{"formula": "HP1-silicon disulfide", "case": "uniaxial strain ε = +0.8% along [010]", "expt.": "unstrained SiS2 (I-42d): volume = 21.34 Å³/atom (diffraction)", "xc": "r2SCAN+D3(BJ)", "volume [Å³ per atom]": 22.9}
{"formula": "trigonal RbHgAlF6", "sg": "P312", "xc": "PBEsol", "volume [Å³ per atom]": 17.6}
{"formula": "hexagonal CoSn", "sg": "P63/mmc", "xc": "rVV10", "volume [Å³ per atom]": 17.6}
{"formula": "ThCr2Si2-type LaNi2As2", "case": "biaxially strained by -1.5% in the (001) plane", "xc": "HSE06", "volume [Å³ per atom]": 16.7}
{"formula": "orthorhombic Al2S2Se", "sg": "Immm", "xc": "PET-MAD-S 1.6 (machine-learned potential)", "volume [Å³ per atom]": 19.3}
{"formula": "orthorhombic BaCaAg2Sn2", "sg": "Imm2", "case": "biaxially strained by -0.75% in the (100) plane", "xc": "PBEsol", "volume [Å³ per atom]": 26.1}
{"formula": "trigonal LaScNi2Sn2", "sg": "P-3m1", "xc": "LDA", "volume [Å³ per atom]": 19.8}
{"formula": "cubic K2HgSe", "sg": "Fm-3m", "xc": "PBEsol", "volume [Å³ per atom]": 30.3}
{"formula": "orthorhombic Al3PAsSb", "sg": "C2221", "case": "at p = 1.5 GPa", "xc": "PBEsol", "volume [Å³ per atom]": 23.4}
{"formula": "orthorhombic Ti3MoIr2", "sg": "Cmmm", "xc": "PBEsol", "volume [Å³ per atom]": 14.7}
{"formula": "monoclinic Nb4TaW", "sg": "P2/m", "xc": "HSE06", "volume [Å³ per atom]": 17.4}
{"formula": "rhombohedral Hg4SSeTe2", "sg": "R3m", "xc": "HSE06", "volume [Å³ per atom]": 31.4}
{"formula": "tetragonal niobium arsenide (NbAs)", "sg": "P4/nmm", "expt.": "NbAs (I41md): volume = 17.39 Å³/atom (diffraction)", "xc": "MS1", "volume [Å³ per atom]": 16.9}
{"formula": "FeS", "sg": "P4/nmm", "expt.": "volume = 16.98 Å³/atom (diffraction)", "xc": "r2SCAN+D3(BJ)", "volume [Å³ per atom]": 15.7}
{"formula": "rhombohedral KRhO2", "sg": "R3m", "xc": "MACE-MPA-0 (machine-learned potential)", "volume [Å³ per atom]": 13.4}
{"formula": "MgTi5", "sg": "P-6m2", "case": "at 10 GPa", "xc": "r2SCAN", "volume [Å³ per atom]": 16.5}
{"formula": "cubic Cs2SCl6", "sg": "Fm-3m", "xc": "vdW-DF-C09", "volume [Å³ per atom]": 26.5}
{"formula": "rhombohedral GaAl3BAs5", "sg": "R3m", "case": "biaxially strained by +0.75% in the (0001) plane", "xc": "PET-MAD-S 1.6 (machine-learned potential)", "volume [Å³ per atom]": 21.3}
{"formula": "rhombohedral Sb3Se2", "sg": "R-3m", "xc": "BEEF-vdW", "volume [Å³ per atom]": 29.6}
{"formula": "tetragonal Pd2Au2Sn", "sg": "I4/mmm", "xc": "r2SCAN+SOC", "volume [Å³ per atom]": 17.0}
{"formula": "tetragonal Y3Zn2In", "sg": "P4/mmm", "xc": "LDA", "volume [Å³ per atom]": 22.1}
{"formula": "monoclinic Cu7AgO4", "sg": "C2/m", "xc": "HSEsol", "volume [Å³ per atom]": 13.8}
{"formula": "tetragonal RbCaAs", "sg": "P4/nmm", "xc": "r2SCAN", "volume [Å³ per atom]": 35.2}
{"formula": "monoclinic W2VC3", "sg": "Cm", "xc": "HSE06", "volume [Å³ per atom]": 9.9}
{"formula": "tetragonal ScAuAg", "sg": "I4mm", "xc": "PBEsol", "volume [Å³ per atom]": 17.9}
{"formula": "BaSr2Cd2O5", "sg": "C2/m", "xc": "HISS+SOC", "volume [Å³ per atom]": 15.9}
{"formula": "tetragonal LaOsGe3", "sg": "I4mm", "xc": "PBEsol", "volume [Å³ per atom]": 19.7}
{"formula": "tetragonal Zr2RuIn", "sg": "P4/mmm", "xc": "WC", "volume [Å³ per atom]": 19.4}
{"formula": "HfSiS4", "sg": "I41/amd", "xc": "PBEsol", "volume [Å³ per atom]": 20.5}
{"formula": "orthorhombic GaAl3N3P", "sg": "Amm2", "case": "at p = 3 GPa", "xc": "vdW-DF3-opt2", "volume [Å³ per atom]": 12.7}
{"formula": "orthorhombic Al2B3N4P", "sg": "Imm2", "xc": "r2SCAN", "volume [Å³ per atom]": 8.8}
{"formula": "InGaZnO4", "sg": "R3m", "case": "at 10 GPa", "xc": "r2SCAN+D3(BJ)-ATM", "volume [Å³ per atom]": 11.0}